Simulation summary

BiRhO2S [P4mm]; DFT-PBE; energy of formation: -0.6 eV per atom
Ti4VCN4 [R3m], uniaxially strained by -1% along [0001]; DFT-r2SCAN; density of states within about 0.2 eV of the Fermi level: 0.446 states/eV per atom
Cu2PdSn [P2_1/m], under biaxial strain of -1% in the (001) plane; TPSS; density of states within about 0.2 eV of the Fermi level: 0.360 states/eV per atom
delta-WN; PET-MAD-S 1.6 (machine-learned potential); lowest optical phonon at the zone centre (negative if imaginary): 397.5 cm⁻¹
TaNbMn4 [F-43m]; SevenNet-0 (machine-learned potential); longitudinal speed of sound in a polycrystal: 4.738 km/s; transverse speed of sound in a polycrystal: 1.552 km/s; elastic Debye temperature: 222.0 K
InGa5N6 [P3m1], -1.5% biaxial strain in the (0001) plane; GFN1-xTB (tight binding); volume: 13 Å³ per atom
CuI2, two-dimensional structure; PET-OMat-S (machine-learned potential); lowest optical phonon at the zone centre (negative if imaginary): 57.04 cm⁻¹
AuFeTe2 [Cm], uniaxially strained by +4.5% along [100]; DFT-PBEsol; net moment: 0.0 μB per atom
ferroelectric orthorhombic HfO2; MACE-MPA-0 (machine-learned potential); volume: 11 Å³ per atom [measured: HfO2 (P21/c): volume = 11.53 Å³/atom (diffraction)]
Ca2FeO3Cl, two-dimensional structure, -2% equibiaxial in-plane strain; DFT-r2SCAN; work function: 4.5 eV
Ge7Si [Amm2]; DFT-HSE06; calculated smallest direct gap: 0.534 eV
cubic AlBiO3; PET-OMat-S (machine-learned potential); volume: 11 Å³ per atom
BaS [P6_3/mmc], wurtzite starting geometry; DFT-PBEsol; energy of formation: -2.0 eV per atom [measured: BaS (Fm-3m): formation enthalpy = -460 kJ/mol, or -2.384 eV/atom (298 K)]
HfTiV2O8 [Cmm2], +2.4% [100] uniaxial strain, lateral dimensions fixed; DFT-PBE (remark: doubtful); energy relative to the unstrained cell: 7.549 meV/atom
Sr2CaMn3O9 [Fmm2]; PBE+U; net moment: 0.6 μB per atom
BaSrTi2O6 [Amm2], -4.5% uniaxial strain along [001]; DFT-PBEsol; lowest optical phonon at the zone centre (negative if imaginary): -188.6 cm⁻¹; mean electronic relative permittivity: 6.596; long-wavelength refractive index (mean over directions): 2.568 [measured: Ba0.5Sr0.5TiO3 (alloy, Pm-3m): electronic permittivity = 5.72 (298 K, square of refractive index, film deposited at 40% OMR, refractive index squared), refractive index = 2.37 (film, at 600 nm, 298 K)]